Computed values

In the lab, SrTiO3 (Pm-3m) shows a volume of 11.91 Å³/atom (diffraction). SrTiO<sub>3</sub> in No. 74 was studied in DFT-PBEsol, where its volume equals 11.8 Å³ per atom.

NaLiAgAs in No. 216 was studied in TASK, where its theoretical band gap equals 0.67 eV.

Zr<sub>6</sub>AlGa<sub>2</sub>N<sub>3</sub> in No. 12 was studied in DFT (LDA) (remark: doubtful: it includes the strain energy of another functional's geometry), where its formation energy equals -1.44 eV per atom.

Within SCAN, InSnCu4 in F-43m (on the lattice of InNbCu4) is found to have a density of states within about 0.2 eV of the Fermi level of 0.229 states/eV per atom.

Sr<sub>2</sub>Pb<sub>3</sub>GeSb<sub>3</sub>As in No. 8 was studied in hybrid DFT (HSE06) (remark: doubtful: it includes the strain energy of another functional's geometry), where its energy of mixing from Sr2Ge4Sb3As and Sr2Pb4Sb3As in the Cm structure equals 0.843 meV/atom.

Ag<sub>3</sub>CoAl<sub>4</sub> in No. 123 was studied in DFT (r2SCAN) (remark: without LO-TO splitting), where its highest zone-center phonon frequency equals 375 cm⁻¹.

In<sub>3</sub>Ga<sub>2</sub>As<sub>4</sub>P in No. 8 was studied in MACE-MPA-0 (machine-learned potential), where its longitudinal speed of sound in a polycrystal equals 4.251 km/s, its transverse speed of sound in a polycrystal equals 2.245 km/s and its elastic Debye temperature equals 250.2 K.

Within DFT-PBEsol, KMg<sub>2</sub>GaO<sub>4</sub> in No. 121 is found to have a mean electron effective mass of 0.33 electron masses.

Within hybrid DFT (HSE06), Cd<sub>3</sub>Hg<sub>2</sub>Zn<sub>3</sub>S<sub>8</sub> in No. 156 (3 GPa) is found to have a volume of 22.5 Å³ per atom.

Mg<sub>2</sub>TaN<sub>3</sub> in No. 36 was studied in DFT (r2SCAN), where its elastic Debye temperature equals 448.2 K.

Within PET-OMat-S (machine-learned potential), Ti<sub>4</sub>P<sub>5</sub> in No. 87 is found to have a volume of 16.5 Å³ per atom.

HgTe in No. 154 ((11-20) biaxial strain, ε = -1%) was studied in PET-OMAD-S (machine-learned potential), where its lowest optical phonon at the zone centre (negative if imaginary) equals 19.43 cm⁻¹.